MgNi2Sb (Fm-3m, #225) by r2SCAN meta-GGA -> D_calc 7.67 g/cc, energy relative to competing phases 130 meV atom⁻¹, cohesive energy 3.58 eV atom⁻¹, DOS at the Fermi level 0.39 per eV per atom
MgZr2N3 (Pnma, #62) by r2SCAN meta-GGA -> bulk modulus 230 GPa
Ag2HgGeTe2Se2 (C2, #5), silver self-interstitial by the study of a defect (r2SCAN+rVV10, against HSE06's band edges) -> defect formation energy for a midgap Fermi level, minimized over the allowed atomic chemical potentials 0.46 eV, interstitial formation energy at mid-gap (elemental reference) 0.43 eV
La5Sb3 (P6_3/mcm, #193), compare: mixture by GGA-PBEsol -> PBEsol equilibrium volume 31.56 Å3/atom, PBEsol formation energy -1.024 eV atom⁻¹, maximum atomic moment m_max at the PBEsol level 0.00 Bohr magnetons; vs measured: formation enthalpy -853.7 kJ/mol (300 K, direct-reaction isoperibol calorimetry)
AgIn31Sn16S16 (P2) by r2SCAN+rVV10 -> shear modulus of elasticity 17 GPa, E 46 GPa
low-temperature trivanadium pentoxide by r2SCANh -> net magnetic moment μ 0.62 Bohr magnetons per atom
chalcopyrite AgInS2 (I-42d), gap: HSE06, wavelength: 589, thickness: 500 by r2SCAN with independent particles and HSE06's gap -> spread in the absorption edge across light polarizations 0.18 eV, absorption coefficient at 589 nm 5.75 per μm, theoretical maximum solar cell efficiency for a film 500 nm thick 29.0 %, ion-clamped dielectric constant within the independent-particle approximation (IPA) 6.09
GaGeO3 (P-31m, #162) by r2SCAN meta-GGA -> average electron effective mass 0.30 m_e
MnRu6Si5 (P-3m1, #164) by r2SCAN meta-GGA -> volume 12.5 Å3/atom
Ca4Al2N (Cmmm, #65) by r2SCAN meta-GGA -> net magnetic moment μ 0.00 Bohr magnetons per atom
NbMnB3 (Cmcm, #63) by GGA-PBEsol -> maximum local moment m_max 1.58 Bohr magnetons, saturation magnetisation μ_0M_s 0.00 T, magnitude of the spin polarization at the Fermi level 0.00 %, energy change from FM to the most stable non-FM ordering -13 meV per magnetic atom
Sc2TiPt3 (P4/mmm, #123) by r2SCAN meta-GGA -> D_calc 11.66 g/cc, energy relative to competing phases 77 meV atom⁻¹, cohesive energy 6.11 eV atom⁻¹, DOS at the Fermi level 0.73 per eV per atom
Pt2Si3 (P63/mmc), (10-11) surface by r2SCAN meta-GGA -> surface energy 1.26 J m-2
Hf3Si2 (P4/mbm, #127) by GGA-PBEsol -> shear modulus of elasticity 101 GPa, E 248 GPa
CdC4N2H14Br4 (P21/c) by HSE06 hybrid DFT -> computed VBM–CBM gap 3.95 eV
Ag3AsSe4 (I-42m, #121) by HSE06 with spin-orbit coupling -> ΔEg (smallest vertical gap minus band gap, HSE06 with SOC) 0.00 eV, HSE06 band gap reduction due to spin-orbit coupling 0.09 eV
Ag2Al2TeS3 (C2, #5) by QSGW with the vertex -> Eg (QSGW with vertex corrections) 3.15 eV, vertex-corrected QSGW direct band gap 3.21 eV
AgZnInTe3 (Cm, #8) by HSEsol -> net magnetic moment μ 0.00 Bohr magnetons per atom
C4P2F12 (P-1) by r2SCAN+rVV10 -> bulk modulus 12 GPa
BaCrReO6(0001) (P312, #149) by r2SCAN+U -> anion-site hydrogen adsorption energy ΔE_ads -0.66 eV
Tl2Hg3Te4 (C2/c, #15) by derived from a search for surface states (r2SCAN+rVV10) -> bulk bandgap retention at the surface with a semilocal functional 100 %
BiSb3S6 (Pmc2_1, #26) by HSE06 hybrid DFT -> computed smallest direct gap 1.77 eV, computed Eg (with SOC) 1.48 eV
Fe7In(PO4)8 (P1) by r2SCAN+U -> D_calc 2.77 g/cc, energy relative to competing phases 42 meV atom⁻¹
K8Li8Pb7RhF48 (C2, #5) by PBE0 -> heat of formation -2.49 eV atom⁻¹
BaCo2(PO4)2 (P-3), neutral O vacancy by r2SCAN+U -> total magnetic moment difference (cell with one vacancy minus perfect cell) 0.00 Bohr magnetons
KO2 (potassium dioxide) (Immm, #71) by r2SCAN meta-GGA -> bulk modulus 28 GPa
Zn4B6O13 (I-43m, #217) by HSE06 hybrid DFT -> computed VBM–CBM gap 5.44 eV; vs measured: band gap 5.8 eV
MgB2C2 (Pnnm) by r2SCAN meta-GGA -> net magnetic moment μ 0.00 Bohr magnetons per atom
PbCu16Zn7Si8S32 (Cm, #8) by r2SCANh -> computed Eg (with SOC) 2.49 eV, D_calc 4.16 g/cc, energy relative to competing phases 14 meV atom⁻¹
Cu8Mg16In7TaSe32 (P1, #1) by r2SCAN+rVV10 -> D_calc 4.56 g/cc, energy relative to competing phases 84 meV atom⁻¹, cohesive energy 3.67 eV atom⁻¹
HfSi (Cmcm) by r2SCAN meta-GGA -> heat of formation -0.85 eV atom⁻¹; vs measured: HfSi (Pnma): formation enthalpy -34 kcal/mol, or -0.737 eV/atom (298 K, listed as formation energy)
Sc12Co5In (Immm) by r2SCAN meta-GGA -> D_calc 4.49 g/cc, energy relative to competing phases 6 meV atom⁻¹, cohesive energy 4.37 eV atom⁻¹, DOS at the Fermi level 0.60 per eV per atom